Computed values

When AlN (P63mc) is measured, the volume is 10.43 Å³/atom (diffraction). At the r2SCAN level, AlN in No. 220 shows a volume of 10.2 Å³ per atom.

At the r2SCAN level, Lu3ZrN4 in No. 12 shows a net magnetic moment of 0.00 μB per atom.

According to r2SCAN+rVV10, SiS2F12 in No. 148 has a density of 2.74 g/cm³, an energy above competing phases of 16 meV/atom and a cohesive energy of 3.78 eV/atom.

When Fe3Sn (P63/mmc) is measured, the saturation moment per atom is 1.7 μB (single crystal, 2 K, SQUID magnetometry). At the r2SCAN level, Fe3Sn in Pm-3m shows a net magnetic moment of 1.98 μB per atom.